Calculated properties

Q: What does SCAN give for ScSbSe₂Te in R3m (remark: doubtful: it includes the strain energy of another functional's geometry)?
A: The ΔE_f is -0.99 eV/atom.

Task: estimate the HSEsol result for the (001) surface of MgTe in Fm-3m (14.9 Å film).
Answer: electron affinity χ 4.37 eV

Task: estimate the r²SCAN+D3(BJ) result for a sheet of hexagonal GaTe in P63/mmc (2 layers).
Answer: calculated minimum vertical band gap 1.767 eV
In experiments on GaTe (P63/mmc), the smallest direct gap is 1.45 eV (film, optical transmission).

Task: estimate the DFT (r2SCAN) result for Cu3Au-type NaPb₃(111) (11.2 Å slab).
Answer: surface energy 0.33 J/m²

Task: estimate the Stillinger-Weber (force field) result for Cd8Zn4Se5S3Te4 in P1.
Answer: B_0 57 GPa

Task: estimate the DFT (LDA) result for LaPd₂Sb₂(100) in P4/nmm (4.6 Å slab).
Answer: near-Fermi-level density of states (DOS, window half-width ≈ 0.2 eV) 0.548 states/eV per atom

Q: What does DFT (PBEsol) give for B2 ScRu(110) in Pm-3m (9.0 Å slab)?
A: The electron work function is 4.09 eV.

Task: estimate the DFT (LDA) result for a sheet of 3R-MoSSe (3-layer-thick film) (remark: doubtful).
Answer: electron affinity χ 5.67 eV

Task: estimate the DFT (PBEsol) result for the (100) surface of rutile VO2 in P42/mnm (11.3 Å film).
Answer: electron work function 5.73 eV
Experiment gives VO2 (P21/c) a work function of 4.81 eV.

Q: What does PBE+D3(BJ) give for the point defect V_S (q = 0) (next to 3 W) in NbWS₂Se₂ in P3m1 (pure-element reservoirs, 24-atom supercell)?
A: The defect formation enthalpy ΔH_f is 3.93 eV.

Task: estimate the r²SCAN+rVV10 result for a sheet of ordered GeSb₂Se₀.₅Te₃.₅ in Cm (2-layer-thick film).
Answer: energy of cleavage 0.34 J/m²

Task: estimate the r²SCAN+D3(BJ) result for a sheet of In₂GaSe₃ in P1 (2-layer-thick film).
Answer: electron affinity χ 4.19 eV

Task: estimate the DFT (r2SCAN) result for Sr₂RuHfO₆ in I4/m.
Answer: max. atomic spin moment m_s 1.450 Bohr magnetons

Q: What does revTPSS give for calcium magnesium disilicate (CaMgSi₂O₆) in R-3 (remark: doubtful: it includes the strain energy of another functional's geometry)?
A: The ΔE_f is -2.86 eV/atom.
Measurements on CaMgSi2O6 (diopside, C2/c) find a formation enthalpy of -3201.5 kJ/mol, or -3.3181 eV/atom (298.15 K).

Task: estimate the PBE+D3(BJ) result for a sheet of LiGaCl4 in C2/m (2 layers).
Answer: VBM depth below vacuum 7.74 eV

Q: What does DFT (PBE) give for RbLaAl₂As₂ in Pm?
A: The a is 5.661 angstrom, the b-axis lattice constant is 4.100 angstrom and the length of lattice vector c is 8.875 angstrom.

Task: estimate the PET-OMat-S (machine-learned potential) result for La2Pt3AuSi4 in Amm2.
Answer: ΔE_f -0.96 eV/atom

Q: What does DFT (PBE) give for La₄N₃H₃(100) in P2/m (12.0 Å slab)?
A: The calculated energy band gap is 1.44 eV.

Task: estimate the AM05 result for ordered W₀.₅Mo₀.₅Sb(11-20) in P-6m2 (3.6 Å slab).
Answer: electron work function 4.70 eV

Task: estimate the DFT (PBEsol) result for Ni₃Ag in Pm-3m.
Answer: near-Fermi-level density of states (DOS, window half-width ≈ 0.4 eV) 1.375 states/eV per atom, electron spin polarization in an energy window around E_F -57.74 %, modulus of rigidity (Hill average) 79.34 GPa, isotropic Young's modulus in the Voigt–Reuss–Hill (VRH) scheme 208.8 GPa, highest Γ-point phonon frequency of the simulation cell 268.4 cm-1 and max. atomic spin moment m_s 0.510 Bohr magnetons

Task: estimate the DFT (PBE) result for Mg₂PtAg(110) in P4/mmm (8.8 Å slab) (remark: doubtful: it includes the strain energy of another functional's geometry).
Answer: surface energy 1.05 J/m²

Q: What does SCAN give for a sheet of monoclinic chromic chloride (2-layer-thick film)?
A: The max. atomic spin moment m_s is 2.724 Bohr magnetons.

Q: What does DFT (PBE) give for the point defect Ru_Ti (site 2 of 2) in CrTi₂ZrN₄ in P1 (substitution level 1/8)?
A: The near-Fermi-level density of states (DOS, window half-width ≈ 0.4 eV) is 0.317 states/eV per atom, the electron spin polarization in an energy window around E_F is -30.48 %, the net spin magnetic moment per cell is 4.215 Bohr magnetons and the max. atomic spin moment m_s is 2.010 Bohr magnetons.

Task: estimate the r²SCAN+D3(BJ)-ATM result for the point defect Sc_Hf in ordered Hf₀.₅Ti₀.₅GeSi in F222 (doped with 25% scandium).
Answer: near-Fermi-level density of states (DOS, window half-width ≈ 0.4 eV) 0.351 states/eV per atom